Relaxed structures from a DFT study of Cr on Si's site in ZrSiO4 (I41/amd)

They can include metastable forms and reference structures, such as a clean host or a free molecule. Learned potentials proposed many of the starting structures, and made any amorphous part.

A periodic cell (CrO168Si41Zr42, atomic moments summing to 1.8 μB), relaxed in r2SCAN:
252
Lattice="-13.2452 0 5.988 -6.6226 -13.2452 0 3.3113 3.3113 14.9701" pbc="T T T"
O -4.528 -8.265 0.317
Si -3.31 -4.967 0.748
O -6.626 -12.86 1.063
O -6.624 -10.318 1.061
O -9.927 -12.808 1.827
O -3.311 -6.187 1.821
O -3.309 -3.747 1.82
Cr -6.625 -11.588 2.244
Si -6.621 -4.952 2.246
Zr -3.307 -1.653 2.247
O -7.841 -8.286 2.664
O -5.404 -8.285 2.664
O -5.4 -1.651 2.671
O -1.218 -1.648 2.665
O -12.045 -11.589 3.322
O -7.84 -4.96 3.317
O -5.402 -4.959 3.317
O -7.894 -11.589 3.428
Si -6.623 -8.28 3.739
Zr -9.932 -4.968 3.742
Zr -3.31 -4.966 3.741
Si -6.62 -1.654 3.744
Zr -9.97 -11.589 3.772
O -9.946 -9.495 4.174
O -9.931 -7.058 4.168
O -3.314 -7.057 4.167
O -9.928 -2.878 4.164
O -3.307 -2.876 4.167
O -3.324 -0.438 4.174
O -13.248 -9.505 4.816
O -6.622 -9.493 4.822
O -13.245 -7.069 4.815
O -6.623 -7.057 4.808
O -6.621 -2.874 4.815
O -6.624 -0.436 4.818
O -0.001 -0.44 4.822
Zr -13.261 -11.593 5.246
Si -9.936 -8.275 5.244
Zr -13.244 -4.985 5.238
Zr -6.623 -4.966 5.237
Si -9.929 -1.659 5.237
Si -3.313 -1.659 5.242
Zr -6.624 -11.589 5.273
O -17.779 -11.59 5.657
O -15.344 -11.59 5.673
O -11.17 -11.589 5.679
O -8.729 -11.588 5.697
O -11.154 -4.97 5.664
O -8.714 -4.967 5.664
O -4.531 -4.965 5.662
O -2.091 -4.966 5.662
O -15.335 -8.284 6.312
O -11.155 -8.276 6.317
O -8.716 -8.277 6.316
O -4.529 -8.279 6.314
O -11.15 -1.669 6.305
O -8.712 -1.653 6.313
O -4.532 -1.66 6.315
O -2.093 -1.656 6.314
Si -16.568 -11.59 6.742
Zr -13.245 -8.288 6.739
Zr -6.624 -8.275 6.736
Si -9.934 -4.967 6.737
Si -3.311 -4.966 6.734
Zr -13.244 -1.692 6.712
Zr -6.623 -1.657 6.738
Si -9.95 -11.588 6.754
O -13.246 -10.374 7.166
O -6.624 -10.368 7.17
O -13.246 -6.202 7.162
O -6.625 -6.186 7.156
O -13.245 -3.768 7.16
O -6.626 -3.748 7.159
O -6.623 0.434 7.166
O 0 0.436 7.17
O -16.57 -10.371 7.815
O -9.95 -10.367 7.824
O -9.935 -6.186 7.81
O -3.311 -6.185 7.806
O -9.936 -3.747 7.809
O -3.312 -3.747 7.807
O -9.946 0.436 7.816
O -3.328 0.437 7.822
Si -13.235 -11.593 8.238
Zr -16.559 -8.28 8.233
Zr -9.934 -8.277 8.238
Zr -3.311 -8.278 8.232
Si -13.245 -4.984 8.235
Si -6.625 -4.968 8.23
Zr -9.937 -1.654 8.233
Zr -3.312 -1.653 8.235
Si 0.002 1.656 8.241
O -14.466 -8.284 8.66
O -12.026 -8.281 8.662
O -7.843 -8.277 8.659
O -5.403 -8.277 8.658
O -7.843 -1.655 8.658
O -5.405 -1.656 8.659
O -1.219 -1.656 8.657
O -12.026 -1.648 8.653
O -14.451 -11.591 9.312
O -12.018 -11.59 9.312
O -14.464 -4.976 9.305
O -12.026 -4.977 9.306
O -7.843 -4.968 9.304
O -5.405 -4.967 9.3
O -1.217 1.656 9.311
O 1.224 1.656 9.306
O -18.6 -11.59 9.416
Si -13.247 -8.282 9.733
Si -6.622 -8.278 9.73
Zr -9.934 -4.966 9.73
Zr -3.311 -4.962 9.721
Si -13.245 -1.653 9.727
Si -6.624 -1.654 9.731
Si 0.001 -1.655 9.728
Zr -3.307 1.658 9.736
Zr -16.524 -11.59 9.758
O -3.312 -7.056 10.149
O -16.546 -9.495 10.162
O -9.932 -9.495 10.162
O -9.934 -7.057 10.157
O -9.937 -2.877 10.155
O -3.312 -2.869 10.15
O -9.922 -0.439 10.162
O -3.31 -0.432 10.158
O -13.242 -9.5 10.807
O -6.623 -9.498 10.803
O -13.246 -7.061 10.804
O -6.624 -7.058 10.802
O -13.245 -2.877 10.796
O -6.625 -2.874 10.802
O -6.621 -0.435 10.805
O 0.001 -0.437 10.802
Si -16.554 -8.274 11.23
Si -9.933 -8.275 11.232
Si -3.315 -8.277 11.217
Zr -13.245 -4.968 11.225
Zr -6.623 -4.966 11.223
Si -9.931 -1.66 11.231
Si -3.31 -1.653 11.227
Zr -6.609 1.655 11.232
Zr 0.005 1.655 11.228
O -4.532 -4.947 11.636
O -2.09 -4.947 11.636
O 2.095 1.635 11.641
O -17.761 -11.591 11.686
O -15.321 -11.591 11.665
O -11.153 -4.968 11.652
O -8.715 -4.966 11.65
O -4.523 1.66 11.656
O -2.087 1.66 11.654
O -15.335 -8.275 12.303
O -11.153 -8.275 12.304
O -8.715 -8.275 12.305
O -4.534 -8.277 12.289
O -11.151 -1.657 12.303
O -8.712 -1.661 12.303
O -2.09 -1.65 12.299
O -4.53 -1.649 12.3
Zr -13.245 -8.278 12.726
Zr -6.627 -8.277 12.725
Si -9.933 -4.967 12.723
Si -3.311 -4.949 12.705
Zr -13.245 -1.658 12.723
Zr -6.622 -1.657 12.725
Zr 0.002 -1.657 12.723
Si -9.916 1.653 12.741
Si -3.303 1.663 12.727
O -6.621 -10.371 13.148
O -13.242 -6.186 13.147
O -6.623 -6.184 13.146
O -13.243 -3.747 13.145
O -6.625 -3.747 13.145
O -0.002 0.435 13.147
O -13.234 -10.37 13.152
O -6.611 0.436 13.151
O -16.535 -10.371 13.809
O -9.93 -10.364 13.8
O -9.933 -6.186 13.797
O -3.312 -6.171 13.761
O -9.932 -3.749 13.797
O -3.31 -3.73 13.782
O -9.912 0.432 13.81
O -3.307 0.444 13.798
Zr -9.934 -8.274 14.225
Zr -3.316 -8.278 14.188
Si -13.243 -4.966 14.218
Si -6.626 -4.965 14.218
Zr -9.931 -1.66 14.224
Zr -3.309 -1.641 14.219
Si -6.614 1.655 14.223
Si -0.001 1.654 14.219
O -14.464 -8.277 14.646
O -12.026 -8.277 14.648
O -5.409 -8.277 14.639
O -12.024 -1.657 14.645
O -7.838 -1.661 14.647
O -5.399 -1.655 14.646
O -1.218 -1.653 14.645
O -7.845 -8.277 14.653
O -14.463 -4.965 15.288
O -12.025 -4.967 15.292
O -7.843 -4.971 15.294
O -5.405 -4.955 15.287
O 1.219 1.642 15.288
O -7.832 1.653 15.295
O -5.396 1.656 15.296
O -1.218 1.661 15.294
Si -13.247 -8.278 15.72
Si -6.622 -8.278 15.723
Zr -9.933 -4.969 15.718
Zr -3.311 -4.931 15.69
Si -6.618 -1.659 15.719
Zr -9.926 1.649 15.719
Zr -3.307 1.664 15.723
O -16.556 -9.5 16.141
O -9.942 -9.494 16.146
O -9.943 -7.058 16.146
O -9.932 -2.881 16.142
O -3.309 -2.856 16.141
O -9.931 -0.446 16.144
O -3.309 -0.422 16.144
O -13.246 -9.499 16.791
O -13.248 -7.058 16.791
O -6.616 -7.06 16.798
O -13.244 -2.874 16.789
O -6.618 -2.878 16.792
O -6.619 -0.439 16.791
Si -9.95 -8.276 17.218
Zr -13.245 -4.966 17.212
Zr -6.62 -4.97 17.216
Si -9.932 -1.664 17.216
Zr -6.617 1.653 17.215
O -11.153 -4.972 17.639
O -8.714 -4.973 17.64
O -8.709 1.634 17.629
O -4.527 1.658 17.642
O -15.34 -8.277 18.277
O -11.168 -8.278 18.292
O -11.152 -1.667 18.288
O -8.712 -1.668 18.288
Zr -13.252 -8.279 18.714
Si -9.933 -4.976 18.712
Si -9.93 1.637 18.698
O -13.247 -6.186 19.135
O -13.24 -3.747 19.133
O -6.623 2.873 19.136
O -9.932 0.418 19.773
O -9.932 2.859 19.753
Si -13.242 -4.965 20.206
O -12.024 -1.66 20.633

A periodic cell (CrO168Si41Zr42, charge -2, atomic moments summing to 3.4 μB), relaxed in r2SCAN:
252
Lattice="-13.2452 0 5.988 -6.6226 -13.2452 0 3.3113 3.3113 14.9701" pbc="T T T"
O -4.505 -8.221 0.308
Si -3.31 -4.967 0.748
O -6.847 -12.883 0.909
O -6.397 -10.296 0.906
O -9.923 -12.827 1.805
O -3.302 -6.184 1.822
O -3.319 -3.749 1.821
Cr -6.63 -11.587 2.247
Si -6.62 -4.975 2.239
Zr -3.298 -1.645 2.246
O -7.834 -8.317 2.652
O -5.386 -8.287 2.686
O -5.401 -1.664 2.667
O -1.235 -1.645 2.687
O -12.035 -11.599 3.328
O -7.84 -4.968 3.315
O -5.404 -4.964 3.317
O -7.921 -11.816 3.587
O -5.333 -11.361 3.583
Si -6.623 -8.29 3.734
Zr -9.931 -4.975 3.74
Zr -3.312 -4.966 3.733
Si -6.614 -1.659 3.744
Zr -9.881 -11.606 3.812
O -9.93 -9.488 4.184
O -9.92 -7.056 4.173
O -3.31 -7.039 4.179
O -9.926 -2.886 4.163
O -3.313 -2.893 4.179
O -3.37 -0.461 4.182
O -13.243 -9.498 4.818
O -13.237 -7.059 4.813
O -6.627 -7.048 4.794
O -6.62 -2.878 4.815
O -6.622 -0.443 4.821
O -6.684 -9.458 4.862
O 0.062 -0.473 4.861
Zr -13.244 -11.59 5.237
Si -9.934 -8.272 5.25
Zr -6.624 -4.971 5.231
Si -9.928 -1.659 5.23
Si -3.325 -1.672 5.248
Zr -6.628 -11.588 5.252
Zr -13.245 -4.967 5.252
O -17.738 -11.651 5.617
O -15.326 -11.595 5.683
O -11.182 -11.588 5.706
O -11.15 -4.97 5.662
O -8.714 -4.963 5.665
O -4.536 -4.966 5.665
O -2.089 -4.964 5.665
O -8.735 -11.543 5.796
O -15.319 -8.275 6.3
O -11.158 -8.269 6.319
O -8.73 -8.258 6.34
O -4.525 -8.28 6.315
O -11.144 -1.655 6.297
O -4.537 -1.675 6.33
O -2.099 -1.652 6.315
O -8.712 -1.648 6.307
Si -16.567 -11.59 6.742
Zr -13.247 -8.281 6.74
Zr -6.631 -8.284 6.732
Si -9.935 -4.958 6.737
Si -3.313 -4.965 6.729
Zr -6.63 -1.651 6.741
Zr -13.26 -1.596 6.675
Si -9.98 -11.573 6.793
O -13.245 -10.366 7.17
O -6.622 -10.353 7.195
O -13.243 -6.193 7.166
O -6.632 -6.187 7.151
O -13.253 -3.756 7.153
O -6.635 -3.745 7.157
O -6.629 0.435 7.173
O -0.014 0.422 7.194
O -16.567 -10.353 7.791
O -9.939 -6.174 7.814
O -3.312 -6.184 7.801
O -9.936 -3.737 7.807
O -3.313 -3.746 7.803
O -9.974 0.444 7.825
O -9.996 -10.355 7.867
O -3.357 0.442 7.852
Si -13.259 -11.586 8.243
Zr -16.566 -8.288 8.232
Zr -9.939 -8.268 8.248
Zr -3.31 -8.28 8.237
Si -13.248 -4.962 8.227
Si -6.633 -4.968 8.222
Zr -9.953 -1.634 8.232
Zr -3.316 -1.646 8.239
Si -0.007 1.657 8.24
O -12.032 -1.617 8.641
O -14.464 -8.268 8.656
O -12.026 -8.268 8.67
O -7.847 -8.272 8.667
O -5.4 -8.274 8.662
O -7.853 -1.653 8.658
O -5.412 -1.658 8.664
O -1.225 -1.66 8.659
O -14.466 -11.579 9.318
O -12.035 -11.588 9.317
O -14.464 -4.97 9.306
O -12.028 -4.968 9.304
O -7.849 -4.966 9.299
O -5.41 -4.969 9.284
O -1.227 1.661 9.317
O 1.221 1.652 9.305
Si -13.251 -8.272 9.733
Si -6.622 -8.278 9.73
Zr -9.941 -4.956 9.728
Zr -3.312 -4.957 9.706
Si -6.635 -1.652 9.73
Si -0.002 -1.657 9.724
Si -13.243 -1.641 9.723
Zr -16.62 -11.572 9.791
Zr -9.948 -11.582 9.754
O -3.314 -7.053 10.144
O -3.311 -2.861 10.14
O -16.5 -9.472 10.17
O -9.929 -9.487 10.178
O -9.933 -7.048 10.164
O -9.946 -2.877 10.159
O -9.937 -0.444 10.169
O -3.311 -0.429 10.167
O -13.244 -9.487 10.811
O -6.625 -9.5 10.799
O -13.249 -7.053 10.806
O -6.625 -7.053 10.795
O -13.241 -2.883 10.782
O -6.637 -2.874 10.798
O -6.625 -0.437 10.807
O -0.003 -0.438 10.796
Zr -13.256 -11.586 11.215
Si -16.545 -8.261 11.235
Si -9.929 -8.265 11.24
Si -3.309 -8.274 11.221
Zr -13.247 -4.959 11.221
Zr -6.629 -4.963 11.214
Si -9.933 -1.659 11.235
Si -3.311 -1.654 11.229
Zr -0.001 1.655 11.223
O -8.721 -4.961 11.647
O -4.539 -4.904 11.594
O -2.091 -4.922 11.606
O -15.312 -11.589 11.689
O -11.156 -4.968 11.654
O -4.533 1.659 11.66
O -2.094 1.658 11.661
O -17.762 -11.634 11.778
O -15.332 -8.258 12.317
O -11.152 -8.267 12.307
O -8.711 -8.269 12.312
O -4.544 -8.282 12.266
O -11.137 -1.673 12.325
O -8.708 -1.662 12.304
O -4.534 -1.657 12.295
O -2.088 -1.657 12.295
Zr -13.24 -8.274 12.729
Zr -6.614 -8.271 12.73
Si -9.935 -4.971 12.724
Si -3.321 -4.925 12.667
Zr -6.619 -1.656 12.724
Zr 0.001 -1.658 12.718
Zr -13.239 -1.647 12.719
Si -3.314 1.654 12.732
Si -9.893 1.642 12.772
O -6.619 -10.375 13.146
O -13.236 -6.185 13.147
O -6.639 -6.171 13.122
O -13.239 -3.745 13.141
O -6.626 -3.743 13.144
O -0.015 0.431 13.132
O -13.23 -10.365 13.152
O -6.611 0.433 13.151
O -3.352 -6.169 13.665
O -16.512 -10.373 13.831
O -9.937 -10.369 13.799
O -9.935 -6.191 13.797
O -9.927 -3.758 13.801
O -3.309 -3.722 13.755
O -9.871 0.422 13.844
O -3.313 0.431 13.798
Zr -9.927 -8.282 14.232
Zr -3.309 -8.278 14.209
Si -13.236 -4.963 14.214
Si -6.626 -4.968 14.213
Zr -9.928 -1.67 14.233
Zr -3.308 -1.666 14.231
Si -0.013 1.644 14.213
Si -6.607 1.656 14.217
O -12.023 -8.276 14.648
O -5.44 -8.218 14.6
O -7.836 -1.671 14.65
O -5.401 -1.659 14.642
O -1.214 -1.652 14.64
O -14.461 -8.273 14.65
O -7.852 -8.275 14.669
O -12.022 -1.661 14.65
O -14.46 -4.965 15.277
O -12.02 -4.965 15.29
O -7.844 -4.982 15.289
O -5.41 -4.972 15.279
O 1.197 1.599 15.279
O -7.822 1.656 15.291
O -5.39 1.651 15.292
O -1.235 1.654 15.281
Si -13.241 -8.278 15.722
Si -6.609 -8.278 15.728
Zr -9.925 -4.979 15.723
Zr -3.294 -5.027 15.651
Si -6.615 -1.67 15.719
Zr -9.922 1.641 15.719
Zr -3.304 1.651 15.725
O -16.551 -9.501 16.144
O -9.942 -9.502 16.148
O -9.938 -7.064 16.149
O -9.929 -2.893 16.147
O -3.302 -2.869 16.133
O -9.934 -0.461 16.147
O -3.312 -0.432 16.147
O -13.24 -9.504 16.783
O -13.239 -7.053 16.785
O -6.584 -7.067 16.81
O -13.243 -2.877 16.783
O -6.614 -2.888 16.791
O -6.613 -0.448 16.788
Si -9.931 -8.285 17.227
Zr -13.241 -4.968 17.209
Zr -6.603 -4.988 17.217
Si -9.931 -1.675 17.221
Zr -6.608 1.648 17.204
O -11.145 -4.971 17.64
O -8.705 -4.973 17.642
O -11.152 1.609 17.606
O -8.701 1.588 17.594
O -4.523 1.649 17.642
O -15.32 -8.268 18.254
O -11.162 -8.28 18.289
O -11.155 -1.671 18.286
O -8.708 -1.673 18.287
Zr -13.247 -8.286 18.718
Si -9.925 -4.97 18.714
Si -9.921 1.609 18.666
O -13.246 -6.181 19.132
O -13.226 -3.745 19.117
O -6.608 2.856 19.11
O -9.932 0.404 19.749
O -9.889 2.856 19.659
Si -13.228 -4.957 20.2
O -12.028 -1.662 20.629

A periodic cell (CrO168Si41Zr42, charge -1, atomic moments summing to 2.6 μB), relaxed in r2SCAN:
252
Lattice="-13.2452 0 5.988 -6.6226 -13.2452 0 3.3113 3.3113 14.9701" pbc="T T T"
O -4.525 -8.262 0.31
Si -3.309 -4.967 0.749
O -6.621 -12.85 0.946
O -6.62 -10.327 0.942
O -9.901 -12.808 1.828
O -3.311 -6.188 1.82
O -3.308 -3.745 1.82
Cr -6.631 -11.587 2.245
Si -6.62 -4.971 2.24
Zr -3.297 -1.644 2.246
O -7.84 -8.311 2.663
O -5.404 -8.309 2.662
O -5.394 -1.653 2.671
O -1.216 -1.624 2.664
O -12.029 -11.589 3.326
O -7.84 -4.966 3.314
O -5.401 -4.963 3.313
O -7.888 -11.59 3.549
Si -6.622 -8.29 3.738
Zr -9.931 -4.971 3.74
Zr -3.31 -4.966 3.737
Si -6.614 -1.655 3.743
Zr -9.913 -11.589 3.8
O -9.949 -9.491 4.182
O -9.926 -7.057 4.171
O -3.319 -7.054 4.169
O -9.922 -2.88 4.161
O -3.303 -2.878 4.169
O -3.327 -0.442 4.181
O -13.246 -9.499 4.819
O -13.243 -7.063 4.815
O -6.623 -7.051 4.795
O -6.618 -2.876 4.813
O -6.621 -0.438 4.818
O -6.623 -9.473 4.852
O 0 -0.46 4.852
Zr -13.253 -11.59 5.243
Si -9.937 -8.272 5.248
Zr -13.244 -4.973 5.245
Zr -6.623 -4.97 5.232
Si -9.927 -1.659 5.232
Si -3.314 -1.661 5.246
Zr -6.626 -11.589 5.281
O -17.754 -11.59 5.626
O -15.333 -11.59 5.683
O -11.18 -11.587 5.692
O -11.151 -4.969 5.663
O -8.713 -4.964 5.664
O -4.531 -4.963 5.66
O -2.09 -4.965 5.661
O -8.738 -11.587 5.763
O -15.335 -8.284 6.31
O -11.157 -8.269 6.321
O -8.722 -8.272 6.326
O -4.525 -8.275 6.322
O -11.146 -1.671 6.298
O -4.534 -1.663 6.318
O -2.098 -1.658 6.323
O -8.711 -1.649 6.309
Si -16.572 -11.589 6.74
Zr -13.248 -8.282 6.741
Zr -6.624 -8.281 6.733
Si -9.933 -4.962 6.737
Si -3.311 -4.965 6.73
Zr -6.625 -1.655 6.739
Zr -13.243 -1.63 6.685
Si -9.975 -11.585 6.78
O -13.25 -10.369 7.172
O -6.63 -10.358 7.192
O -13.246 -6.193 7.164
O -6.628 -6.187 7.151
O -13.244 -3.752 7.157
O -6.63 -3.747 7.156
O -6.628 0.434 7.171
O -0.006 0.425 7.191
O -16.592 -10.37 7.814
O -9.98 -10.364 7.849
O -9.936 -6.181 7.812
O -3.309 -6.185 7.8
O -9.935 -3.742 7.809
O -3.313 -3.746 7.803
O -9.968 0.439 7.815
O -3.358 0.437 7.847
Si -13.257 -11.59 8.243
Zr -16.569 -8.288 8.233
Zr -9.936 -8.274 8.246
Zr -3.31 -8.279 8.236
Si -13.245 -4.965 8.229
Si -6.628 -4.968 8.224
Zr -3.314 -1.651 8.24
Zr -9.945 -1.643 8.233
Si -0.005 1.656 8.245
O -14.471 -8.28 8.661
O -12.029 -8.274 8.665
O -7.846 -8.272 8.663
O -5.403 -8.274 8.66
O -7.849 -1.655 8.658
O -5.409 -1.658 8.661
O -1.221 -1.66 8.66
O -12.026 -1.623 8.651
O -14.471 -11.589 9.315
O -12.035 -11.588 9.319
O -14.465 -4.971 9.302
O -12.026 -4.971 9.304
O -7.846 -4.967 9.3
O -5.407 -4.969 9.29
O -1.226 1.655 9.317
O 1.221 1.656 9.306
O -18.612 -11.59 9.531
Si -13.252 -8.277 9.733
Si -6.623 -8.278 9.73
Zr -9.936 -4.962 9.729
Zr -3.31 -4.96 9.708
Si -6.63 -1.655 9.73
Si 0.001 -1.656 9.728
Si -13.244 -1.643 9.726
Zr -16.588 -11.588 9.782
Zr -9.943 -11.585 9.752
O -3.31 -7.053 10.143
O -3.313 -2.865 10.144
O -16.544 -9.491 10.167
O -9.932 -9.492 10.172
O -9.934 -7.053 10.162
O -9.942 -2.878 10.158
O -9.92 -0.442 10.168
O -3.312 -0.431 10.166
O -13.246 -9.494 10.809
O -6.627 -9.499 10.8
O -13.25 -7.057 10.803
O -6.627 -7.056 10.799
O -13.244 -2.882 10.783
O -6.631 -2.875 10.8
O -6.625 -0.438 10.805
O -0.002 -0.438 10.801
Si -16.555 -8.271 11.233
Si -9.932 -8.27 11.238
Si -3.312 -8.274 11.215
Zr -13.245 -4.963 11.221
Zr -6.623 -4.967 11.217
Si -9.932 -1.661 11.234
Si -3.311 -1.654 11.228
Zr -6.625 1.656 11.225
Zr 0.001 1.655 11.223
O -8.716 -4.965 11.649
O -4.532 -4.922 11.612
O -2.088 -4.922 11.612
O -17.759 -11.592 11.746
O -15.316 -11.592 11.675
O -11.154 -4.968 11.652
O -4.531 1.658 11.661
O -2.092 1.656 11.66
O -15.334 -8.27 12.304
O -11.153 -8.271 12.306
O -8.713 -8.271 12.31
O -4.542 -8.273 12.269
O -11.146 -1.661 12.311
O -8.711 -1.664 12.305
O -4.532 -1.656 12.297
O -2.089 -1.656 12.297
Zr -13.243 -8.277 12.727
Zr -6.618 -8.278 12.728
Si -9.933 -4.97 12.723
Si -3.31 -4.929 12.68
Zr -13.245 -1.651 12.72
Zr -6.621 -1.657 12.724
Zr 0.002 -1.657 12.721
Si -3.31 1.657 12.731
Si -9.899 1.653 12.761
O -6.624 -10.376 13.139
O -13.237 -6.186 13.145
O -6.626 -6.181 13.137
O -13.239 -3.746 13.14
O -6.628 -3.747 13.142
O -0.005 0.432 13.145
O -13.233 -10.369 13.153
O -6.612 0.433 13.152
O -3.311 -6.165 13.698
O -16.512 -10.37 13.826
O -9.932 -10.368 13.801
O -9.932 -6.189 13.797
O -9.929 -3.753 13.797
O -3.31 -3.725 13.77
O -9.889 0.429 13.828
O -3.308 0.436 13.799
Zr -9.93 -8.278 14.23
Zr -3.311 -8.278 14.179
Si -13.238 -4.965 14.213
Si -6.627 -4.966 14.215
Zr -9.931 -1.664 14.229
Zr -3.308 -1.655 14.226
Si -6.61 1.654 14.222
Si -0.002 1.653 14.216
O -14.461 -8.274 14.646
O -12.023 -8.277 14.648
O -5.427 -8.278 14.61
O -12.023 -1.661 14.648
O -7.837 -1.668 14.648
O -5.4 -1.659 14.644
O -1.216 -1.652 14.644
O -7.849 -8.278 14.667
O -14.46 -4.964 15.278
O -12.021 -4.965 15.289
O -7.843 -4.977 15.291
O -5.408 -4.954 15.281
O 1.217 1.64 15.282
O -7.825 1.653 15.295
O -5.39 1.652 15.294
O -1.219 1.663 15.291
Si -13.243 -8.278 15.719
Si -6.61 -8.279 15.724
Zr -9.929 -4.975 15.72
Zr -3.311 -4.993 15.662
Si -6.617 -1.665 15.719
Zr -9.926 1.646 15.719
Zr -3.303 1.657 15.724
O -16.556 -9.5 16.141
O -9.939 -7.061 16.149
O -9.93 -2.889 16.143
O -3.309 -2.872 16.136
O -9.931 -0.455 16.143
O -3.308 -0.431 16.145
O -9.938 -9.498 16.151
O -13.24 -9.501 16.786
O -13.241 -7.055 16.786
O -6.591 -7.061 16.799
O -13.241 -2.876 16.787
O -6.616 -2.884 16.791
O -6.615 -0.444 16.788
Si -9.933 -8.28 17.226
Zr -13.242 -4.966 17.206
Zr -6.61 -4.981 17.217
Si -9.931 -1.67 17.217
Zr -6.614 1.652 17.208
O -11.148 -4.969 17.639
O -8.708 -4.972 17.641
O -11.153 1.609 17.611
O -8.707 1.608 17.609
O -4.522 1.654 17.64
O -15.326 -8.274 18.256
O -11.16 -8.279 18.292
O -11.152 -1.669 18.286
O -8.71 -1.671 18.286
Zr -13.25 -8.279 18.715
Si -9.929 -4.971 18.713
Si -9.931 1.615 18.676
O -13.241 -6.18 19.125
O -13.237 -3.745 19.13
O -6.617 2.867 19.125
O -9.932 2.854 19.691
O -9.931 0.41 19.763
Si -13.239 -4.965 20.202
O -12.025 -1.661 20.633
